Simulation summary

* CuAu-ordered InGaP2 [P-4m2], +1.2% biaxial strain in the (001) plane: GGA-PBEsol electron band mass 0.08 m0 [measured: InGaP2 (alloy, F-43m): electron mass = 0.092 m_e (film, optically detected cyclotron resonance)]
* orthorhombic SrEuPd2As2 [Imm2, #44]: r²SCAN average DOS within approximately ±0.4 eV of the Fermi level 1.357 states/eV per atom, spin polarisation of the electronic states near the Fermi level 65.18 %, maximum local spin moment 6.721 μ_B
* tetragonal Hf2FeIr2NiAl2 [P-4m2, #115]: GGA-PBEsol (remark: doubtful) maximum local spin moment 0.215 μ_B
* orthorhombic LiHTe [Pmc21, #26]: WC (remark: doubtful) electron band mass 0.46 m0
* cubic Zn5NiSe8 [F-43m, #216]: PBEsol+DMFT maximum PM-phase persistent d-shell moment 0.217 μ_B, highest instantaneous on-site magnetic moment of the d electrons 1.129 μ_B, quasiparticle mass enhancement 1/Z 1.101
* Mg4IrPtAl2 [P-6m2]: WC cell volume per atom 17.6 A^3/atom
* tetragonal Au3Pd4 [I4/mmm, #139]: r²SCAN calculated VBM–CBM gap 0.00 eV
* orthorhombic C4H10N2O4 [Pccn, #56], (010) plane strained biaxially by -1%: PET-MAD-S 1.6+D3(BJ) (machine-learned potential) strain energy 0.156 meV atom⁻¹, average of the two in-plane principal stresses (tension taken as positive) -0.272 GPa
* trigonal MoW3S7Te [P3m1, #156]: GFN1-xTB (tight binding) (remark: doubtful: it relaxed to a cell whose proportions differ from the given one's by over 8%) lowest zone-centre optic mode frequency (negative when imaginary) 15.16 1/cm
* trigonal Ba3CaSn2O9 [P-3m1, #164]: GGA-PBEsol average DOS within approximately ±0.4 eV of the Fermi level 0.815 states/eV per atom
* Ba2LaNbO6 [C2/m], +3% shear strain between [010] and [100]: HSE06+BSE (remark: doubtful) E_b^exc of the direct-exciton ground state 0.655 eV, lowest bright exciton energy 4.301 eV, RI at 589 nm (incl. excitons) 2.232
* rhombohedral CdSc2SnO6 [R3, #146]: r²SCAN lowest zone-centre optic mode frequency (negative when imaginary) 109.6 1/cm
* tetragonal SnHg3Se4 [I-42m, #121], uniaxially strained by +2% along [100], zero transverse strain: HSE average nearest-neighbor distance 2.732 angstrom, shortest center-to-vertex distance in the Sn coordination polyhedron 2.899 angstrom, distance from Sn to its farthest first-shell neighbor 2.899 angstrom
* CuPd3Au2Sn8 [Pm]: HSE formation energy from the elements -0.33 eV per atom
* monoclinic RbLiH2Br2Cl2 [C2, #5]: HSE cell volume per atom 26.9 A^3/atom
* rhombohedral AgCN (silver cyanide) [R3m, #160], (11-20) plane strained biaxially by +1%: LDA (remark: doubtful: it relaxed to a cell whose proportions differ from the given one's by over 8%) hole effective mass (harmonic mean over directions) 1.185 m0, strain energy 2.573 meV atom⁻¹, average of the two in-plane principal stresses (tension taken as positive) 2.621 GPa
* tetragonal AlGeTaO6 [P42nm, #102], under uniaxial strain of +3% in the [001] direction: r2SCAN0 calculated VBM–CBM gap 4.68 eV
* orthorhombic Cu2HgGeS2Se2 [Fmm2, #42]: r²SCAN (remark: doubtful: the gap is so narrow that the bands may be inverted) electron band mass 0.07 m0
* tetragonal MnIr8 [I4/mmm, #139]: r²SCAN elastic constant C13 222.2 GPa, elastic constant C33 547.4 GPa, elastic constant C44 250.0 GPa, maximum local spin moment 3.382 μ_B, Poisson's ratio from the Hill-averaged bulk and shear moduli 0.236, polycrystalline longitudinal elastic wave velocity v_l 5.412 km/s
* monoclinic Ge10SiC [Cm, #8], P = 1 GPa: HSE average DOS within approximately ±0.4 eV of the Fermi level 0.052 states/eV per atom
* Li2CaAg2P2 [R-3m], -2.4% biaxial strain in the (10-10) plane, other dimensions held: HSE average DOS within approximately ±0.2 eV of the Fermi level 0.044 states/eV per atom
* tetragonal La2InO2 [I4/mmm, #139], (001) plane strained biaxially by +1.6%: PET-OMAD-S (machine-learned potential) strain energy 4.897 meV atom⁻¹, average of the two in-plane principal stresses (tension taken as positive) 1.844 GPa
* VMoNi12In2 [I4/mmm]: GGA-PBEsol formation energy from the elements -0.16 eV per atom
* hexagonal Ta2RuAl3 [P63/mmc, #194]: GGA-PBEsol cell volume per atom 15.1 A^3/atom
* C24H12B2N4S4 [P-1], at 2 GPa: rVV10 lowest zone-centre optic mode frequency (negative when imaginary) 42.71 1/cm
* tetragonal MnFe4Co2Ni [I4/mmm, #139]: GGA-PBEsol average DOS within approximately ±0.2 eV of the Fermi level 1.064 states/eV per atom, spin polarisation of the electronic states near the Fermi level -27.27 %, maximum local spin moment 2.559 μ_B, magnetocrystalline anisotropy energy (MAE, easy axis positive) 0.019 meV atom⁻¹, magnetocrystalline anisotropy energy density (positive for an easy axis) 0.272 MJ/m³, orbital magnetic moment of the most magnetic element 0.053 μ_B
* cubic CrCu3 [Pm-3m, #221]: GGA-PBEsol (remark: not the ground state) elastic constant C12 125.3 GPa, elastic constant C44 79.06 GPa, maximum local spin moment 3.340 μ_B, Poisson's ratio from the Hill-averaged bulk and shear moduli 0.337, polycrystalline longitudinal elastic wave velocity v_l 5.123 km/s, transverse acoustic velocity v_T in polycrystalline form 2.543 km/s
* CrPd8 [I4/mmm], spins alternating (101) planes: GGA-PBEsol density ρ 11.63 g/cc, average nearest-neighbor distance 2.689 angstrom
* orthorhombic Mg4La4BiAs3O2 [Amm2, #38]: r²SCAN density ρ 6.176 g/cc, average nearest-neighbor distance 2.546 angstrom, lattice parameter a 6.136 angstrom, cell length b 6.135 angstrom, c-axis lattice parameter 15.98 angstrom, ⟨d_NN⟩ (As site, 9-fold coordination) 3.062 angstrom
* cubic Pd4CuIn [F-43m, #216]: r²SCAN cell volume per atom 16.4 A^3/atom
* trigonal MgSnZnSe3 [P3m1, #156]: rMS-RPBEl cell volume per atom 22.5 A^3/atom
* tetragonal ThCuPO [P4/nmm, #129], (110) plane strained biaxially by +1%: GAM average DOS within approximately ±0.2 eV of the Fermi level 0.062 states/eV per atom, strain energy 1.745 meV atom⁻¹, average of the two in-plane principal stresses (tension taken as positive) 2.207 GPa